GaAlAsSb [Pmm2], on the lattice of GaAlPSb / PBEsol / lowest optical phonon at the zone centre (negative if imaginary) 54.11 cm⁻¹
NiZn4 [Im-3m] / PBEsol / lowest optical phonon at the zone centre (negative if imaginary) -38.52 cm⁻¹
wurtzite SiGe [P63mc] / BLYP / lowest optical phonon at the zone centre (negative if imaginary) 77.92 cm⁻¹
Cu2O [R-3m], -1.2% uniaxial strain along [1-100] / PET-OMAD-S (machine-learned potential) / lowest optical phonon at the zone centre (negative if imaginary) 90.50 cm⁻¹
Sc4AlN5 [R-3m] / PBEsol / lowest optical phonon at the zone centre (negative if imaginary) 127.7 cm⁻¹
Bi2TeSe [P3m1] / SevenNet-0+D3(BJ) (machine-learned potential) / lowest optical phonon at the zone centre (negative if imaginary) 17.78 cm⁻¹
InGaSbAs [R3m] / PBE / lowest optical phonon at the zone centre (negative if imaginary) 42.47 cm⁻¹
rhombohedral perovskite LaAlO3 / PBEsol (remark: doubtful) / lowest optical phonon at the zone centre (negative if imaginary) 26.44 cm⁻¹
CaF2 [Fm-3m], +0.5% uniaxial strain along [001] / PBE+D3(BJ) / lowest optical phonon at the zone centre (negative if imaginary) 244.5 cm⁻¹
CdI2-type HfS2, +3% biaxial strain in the (0001) plane / MACE-MPA-0+D3(BJ) (machine-learned potential) / lowest optical phonon at the zone centre (negative if imaginary) 155.3 cm⁻¹
Hg2SeTe [P3m1] / r2SCAN / lowest optical phonon at the zone centre (negative if imaginary) 16.38 cm⁻¹
WMoN2 [P3m1] / PET-OMAD-S (machine-learned potential) / lowest optical phonon at the zone centre (negative if imaginary) 86.10 cm⁻¹
perovskite-type RbNbO3 [Amm2], -1.5% biaxial strain in the (001) plane / PBEsol / lowest optical phonon at the zone centre (negative if imaginary) 151.0 cm⁻¹ / mean electronic relative permittivity 5.375 / long-wavelength refractive index (mean over directions) 2.318
rhombohedral GeTe, -2.4% biaxial strain in the (0001) plane, other dimensions held / LDA / lowest optical phonon at the zone centre (negative if imaginary) 98.55 cm⁻¹
Se [P3_121], +2.4% biaxial strain in the (0001) plane, other dimensions held / PBE+D3(BJ) / lowest optical phonon at the zone centre (negative if imaginary) 117.7 cm⁻¹
Ir3Ni3GeSi2 [P-6] / PET-OMat-S (machine-learned potential) / lowest optical phonon at the zone centre (negative if imaginary) 71.07 cm⁻¹
GaS, nanosheet, on the lattice of GaSe / PBEsol / lowest optical phonon at the zone centre (negative if imaginary) 67.03 cm⁻¹
MnFe6Pt [P4/mmm] / MACE-MPA-0 (machine-learned potential) / lowest optical phonon at the zone centre (negative if imaginary) 103.2 cm⁻¹
Mg5Zn3Se8 [R3m] / MACE-MPA-0+D3(BJ) (machine-learned potential) / lowest optical phonon at the zone centre (negative if imaginary) 35.82 cm⁻¹
NaCl-type HfC, +2% biaxial strain in the (001) plane, other dimensions held / PBEsol / lowest optical phonon at the zone centre (negative if imaginary) 393.5 cm⁻¹
O3-NaScO2, +1.5% biaxial strain in the (0001) plane / PBEsol / lowest optical phonon at the zone centre (negative if imaginary) 160.9 cm⁻¹ / mean electronic relative permittivity 3.882 / long-wavelength refractive index (mean over directions) 1.970 / birefringence (extraordinary less ordinary index) -0.295
SnSO4 [Pnma], at 3 GPa / rVV10 / lowest optical phonon at the zone centre (negative if imaginary) 16.26 cm⁻¹
RuIrO3 [R3c] / PET-OMat-S (machine-learned potential) (remark: doubtful: it relaxed to a cell whose proportions differ from the given one's by over 8%) / lowest optical phonon at the zone centre (negative if imaginary) 151.1 cm⁻¹
zinc-blende ZnS [F-43m], +2% biaxial strain in the (111) plane / WC / lowest optical phonon at the zone centre (negative if imaginary) 275.2 cm⁻¹
TiSi [Cmmm], +0.8% uniaxial strain along [001] / LDA / lowest optical phonon at the zone centre (negative if imaginary) 129.1 cm⁻¹
AlCu [P63/mmc], on the lattice of SnCu / PBEsol / lowest optical phonon at the zone centre (negative if imaginary) 107.9 cm⁻¹
Ti2N2O [Cmc2_1] / MACE-MPA-0 (machine-learned potential) / lowest optical phonon at the zone centre (negative if imaginary) 80.05 cm⁻¹
RuCoCuAl [F-43m] / PBEsol / lowest optical phonon at the zone centre (negative if imaginary) 177.6 cm⁻¹
AgAlSSe [R3m], +1.5% biaxial strain in the (0001) plane / PBEsol / lowest optical phonon at the zone centre (negative if imaginary) 45.53 cm⁻¹
InAlO3 [P6_3/mmc], at 6 GPa / PBE / lowest optical phonon at the zone centre (negative if imaginary) 92.10 cm⁻¹ / mean electronic relative permittivity 3.888 / long-wavelength refractive index (mean over directions) 1.972 / birefringence (extraordinary less ordinary index) -0.053
α-Li2O / PBEsol / lowest optical phonon at the zone centre (negative if imaginary) 450.5 cm⁻¹ / mean electronic relative permittivity 2.956 / long-wavelength refractive index (mean over directions) 1.719 / birefringence (extraordinary less ordinary index) 0.000 [experiment: electronic permittivity 2.68 (infrared reflectivity), refractive index 1.644 (cubic, at 589 nm, 298 K)]
elpasolite (K2NaAlF6) / r2SCAN / lowest optical phonon at the zone centre (negative if imaginary) 64.37 cm⁻¹ / mean electronic relative permittivity 1.946 / long-wavelength refractive index (mean over directions) 1.395 / birefringence (extraordinary less ordinary index) 0.000 [experiment: refractive index 1.376 (at 589 nm)]